DFT results

rSCAN run on Sc3O (#182), (0001) biaxial strain, ε = +1% finished: density of states N(E) averaged over approximately EF ± 0.2 eV = 1.262 states/eV per atom
PBEsol+DMFT run on Ni3GeSe4 (#42) finished: largest lasting magnetic moment of any d shell in the paramagnetic regime = 0.303 μB, largest instantaneous d-shell moment m_inst = 1.058 μB, m*/m_band = 1.890
DFT-HSE06 run on AlCd2AgSe4 (#38) finished: computed bandgap = 0.3 eV
DFT-HSE06 run on CoAg7 (I4/mmm) finished: formation energy = 0.0 eV/atom
DFT-r2SCAN run on CoTaScSi2 (#12), (010) biaxial strain, ε = +1% finished: density of states N(E) averaged over approximately EF ± 0.2 eV = 0.625 states/eV per atom, energy relative to the unstrained structure = 2.802 meV atom⁻¹, average of the two in-plane principal stresses (tension taken as positive) = 2.915 GPa
OFR2 run on Ga3AgCa (#119) finished: density of states N(E) averaged over approximately EF ± 0.2 eV = 0.334 states/eV per atom
HISS run on C10H4Br2N4S4 (#14) finished: computed bandgap = 1.9 eV
vdW-DF-cx run on PdV (#123) (remark: doubtful: it includes the strain energy of another functional's geometry) finished: formation energy = -0.2 eV/atom
HSEsol run on ScLaO2Se (#63), uniaxial strain ε = +2.4% along [100] finished: computed minimum direct band gap = 3.039 eV
rVV10 run on CuPt4U (#216) finished: atomic volume = 18 Å³/atom
DFT-r2SCAN run on AlCo7 (#225), (001) biaxial strain, ε = +2.25% finished: density of states N(E) averaged over approximately EF ± 0.2 eV = 0.615 states/eV per atom, spin polarization ratio near the Fermi energy = -56.17 %, largest atomic spin magnetic moment = 1.912 μB
r²SCAN+D3(BJ)-ATM run on C17H15PO4 (P1) (remark: doubtful: the cell isn't fully relaxed) finished: hole effective mass (harmonic mean over directions) = 3.334 m0
DFT-PBEsol run on copper germanium telluride (#8) finished: average Te-site bond length (4 nearest neighbors) = 2.586 angstrom
DFT-r2SCAN run on chalcopyrite copper indium telluride finished: atomic volume = 30 Å³/atom; vs observed: volume = 29.33 Å³/atom (diffraction)
DFT-r2SCAN run on In2GaAlN4 (Amm2), -1% uniaxial strain along [100] finished: lowest photon energy hν with α ≥ 10 μm⁻¹ = 2.831 eV, optical reflectance for 589 nm light = 19.44 %, index of refraction at 589 nm = 2.540, extinction coefficient κ (λ = 589 nm) = 0.284, index of refraction at 193 nm = 2.426, extinction coefficient κ (λ = 193 nm) = 1.211
rev-vdW-DF2 run on WSnS4 (Pmmn) finished: formation energy = -0.4 eV/atom